First-principles data

HSE06+D3 predicts that C₇H₃ClN₂O₂ (P1̄, #2) (ε_[010] = +0.8%, uniaxial) has a computed smallest direct gap of 3.908 eV.
r²SCANh gives Sr₂CuGaO₃S (P4/nmm, #129) a computed smallest direct gap of 1.903 eV. When it is measured, the band gap is 2.43 eV (powder, diffuse reflectance).
HSE06 gives Sr₃In₂O₆ (I4/mmm, #139) (-0.75% equibiaxial strain in (001)) a computed smallest direct gap of 3.250 eV.
PBEsol gives ordered In₀.₆Ga₀.₄N (C2/m, #12) a computed smallest direct gap of 0.467 eV.
HSE06+D3(BJ) predicts that CH₃N₃O₂Se (P1̄, #2) (at 2 GPa) has a computed smallest direct gap of 5.021 eV.
LC-ωPBE gives KScSSe (R3m, #160) a computed smallest direct gap of 8.418 eV.
HSE06 predicts that SrMg5P4 (P-3m1) (+0.75% shear strain between [11-20] and [0001]) has a computed smallest direct gap of 2.652 eV, an energy relative to the unstrained cell of 0.138 meV/atom and a shear stress of 0.276 GPa.
HSE06 predicts that Cs2Ca2AsSb (P4mm) (on the lattice of Cs2Sr2AsSb) has a computed smallest direct gap of 1.996 eV.
r²SCAN0 predicts that Sr₃Mg₂P₄ (C2/m, #12) ((100)-plane biaxial strain: +2%, cell clamped out of plane) (remark: doubtful) has a computed smallest direct gap of 1.427 eV.
HSE06 predicts that InSbO₄ (indium antimonate) (Cmmm, #65) (in the unit cell of BiSbO₄) has a computed smallest direct gap of 1.021 eV.
HSE06 gives Cd2Be4Se3Te3 (P3m1) (+2.4% biaxial strain in the (0001) plane) a computed smallest direct gap of 1.462 eV, an energy relative to the unstrained cell of 8.541 meV/atom and a mean in-plane stress, positive in tension of 2.412 GPa.
HSE06 predicts that Cd₅Zn₂STe₆ (Cm, #8) has a computed smallest direct gap of 1.556 eV.